{"formula": "InS4Sc2", "sg": "C2/m", "xc": "HSE06", "calculated E_g (direct) [eV]": 2.72, "calculated band gap with SOC [eV]": 2.59}
{"formula": "KAg23S8F8", "sg": "P1", "xc": "HSE06", "calculated E_g (direct) [eV]": 1.25}
{"formula": "tetragonal O3SnTi", "sg": "P4mm", "xc": "r2SCAN+U+rVV10", "calculated E_g (direct) [eV]": 2.49}
{"formula": "MnO5V2", "sg": "Cmcm", "xc": "HSE06", "calculated E_g (direct) [eV]": 1.72}
{"formula": "TlLaP2S6", "sg": "P21/c", "xc": "HSE06", "calculated E_g (direct) [eV]": 3.73, "calculated band gap with SOC [eV]": 3.58, "density [g cm⁻³]": 3.92, "energy above the convex hull of competing phases [meV/atom]": -17}
{"formula": "AsNbO4", "sg": "Pnna", "xc": "HSE06", "calculated E_g (direct) [eV]": 4.10, "calculated band gap with SOC [eV]": 3.71, "density [g cm⁻³]": 4.78, "energy above the convex hull of competing phases [meV/atom]": 67}
{"formula": "BaO5Sr4", "sg": "C2/m", "xc": "HSE06", "calculated E_g (direct) [eV]": 4.43, "calculated band gap with SOC [eV]": 4.34}
{"formula": "CuInS4Sn", "sg": "I-4", "xc": "HSE06", "calculated E_g (direct) [eV]": 1.80, "expt.": "CuInS4Sn (I-4): band gap = 1.4 eV (nanostructure, UV-vis absorption)"}
{"formula": "Mg2O12Zr5", "sg": "P-1", "xc": "HSE06", "calculated E_g (direct) [eV]": 5.72, "calculated band gap with SOC [eV]": 5.70}
{"formula": "Bi2CaF4Se2", "sg": "I4/mmm", "xc": "HSE06", "calculated E_g (direct) [eV]": 2.39}
{"formula": "Se3Tb2", "sg": "Pnma", "xc": "HSE06", "remark": "4f levels left out", "calculated E_g (direct) [eV]": 0.92}
{"formula": "SmBiOS2", "sg": "P4/nmm", "xc": "HSE06", "remark": "4f levels left out", "calculated E_g (direct) [eV]": 1.15}
{"formula": "AgBi2KO4", "sg": "C2/m", "xc": "HSE06", "calculated E_g (direct) [eV]": 3.03, "calculated band gap with SOC [eV]": 2.78}
{"formula": "Bi2ClO4Pr", "sg": "P4/mmm", "xc": "HSE06", "remark": "4f levels left out", "calculated E_g (direct) [eV]": 2.54}
{"formula": "tetragonal As2O5", "xc": "HSE06", "calculated E_g (direct) [eV]": 3.66, "calculated band gap with SOC [eV]": 3.66}
{"formula": "Ag5Ba2S6Y", "sg": "C2/m", "xc": "HSE06", "calculated E_g (direct) [eV]": 2.41, "calculated band gap with SOC [eV]": 2.20}
{"formula": "BiCa2Na3O6", "sg": "Fddd", "xc": "HSE06", "calculated E_g (direct) [eV]": 3.34, "calculated band gap with SOC [eV]": 3.36}
{"formula": "LiMgAlH6", "sg": "P321", "xc": "HSE06", "calculated E_g (direct) [eV]": 4.76, "density [g cm⁻³]": 1.35, "energy above the convex hull of competing phases [meV/atom]": -12}
{"formula": "Mg2O3Sr", "sg": "Immm", "xc": "r2SCAN", "calculated E_g (direct) [eV]": 4.09}
{"formula": "S5Sb2Te", "sg": "Pmmn", "xc": "HSE06", "calculated E_g (direct) [eV]": 0.89}
{"formula": "CsSe3Te", "sg": "P21/c", "xc": "HSE06", "calculated E_g (direct) [eV]": 1.70, "calculated band gap with SOC [eV]": 1.37}
{"formula": "MgSb4Te7", "sg": "P-3m1", "xc": "HSE06", "calculated E_g (direct) [eV]": 0.58, "calculated band gap with SOC [eV]": 0.12}
{"formula": "Cd2Li2O3", "sg": "C2/m", "xc": "HSE06", "calculated E_g (direct) [eV]": 1.82}
{"formula": "Al4O8Zr", "sg": "C2/m", "xc": "HSE06", "calculated E_g (direct) [eV]": 5.08, "density [g cm⁻³]": 3.89, "energy above the convex hull of competing phases [meV/atom]": 68}
{"formula": "Ba2MgB6O12", "sg": "R-3", "xc": "HSE06", "calculated E_g (direct) [eV]": 7.55}
{"formula": "Bi2Te2Se", "sg": "R-3m", "xc": "HSE06+D3", "calculated E_g (direct) [eV]": 0.39, "calculated band gap with SOC [eV]": 0.35, "density [g cm⁻³]": 8.18, "energy above the convex hull of competing phases [meV/atom]": -12, "expt.": "band gap = 0.28 eV (kawazulite, rhombohedral tetradymite-type, 295 K, infrared transmission), band gap = 0.3 eV (kawazulite, rhombohedral tetradymite-type, single crystal, 295 K, infrared reflectance with Kramers-Kronig analysis), density = 8.08 g/cm³ (kawazulite, calculated from X-ray cell)"}
{"formula": "GaNa3S3", "sg": "P21/c", "xc": "HSE06", "calculated E_g (direct) [eV]": 4.06, "calculated band gap with SOC [eV]": 4.00}
{"formula": "SSe2Zn3", "sg": "Cc", "xc": "r2SCAN", "calculated E_g (direct) [eV]": 2.10}
{"formula": "ClFO2W", "sg": "Cc", "xc": "HSE06", "calculated E_g (direct) [eV]": 3.78}
{"formula": "La2Se4Sr", "sg": "I-42d", "xc": "HSE06", "calculated E_g (direct) [eV]": 2.65, "calculated band gap with SOC [eV]": 2.48, "density [g cm⁻³]": 5.94, "energy above the convex hull of competing phases [meV/atom]": -5}
{"formula": "MgZr(BO3)2", "sg": "R-3", "xc": "HSE06", "calculated E_g (direct) [eV]": 6.17}
{"formula": "BCuHg2S4", "sg": "Pmn21", "xc": "HSE06", "calculated E_g (direct) [eV]": 1.47, "calculated band gap with SOC [eV]": 1.47}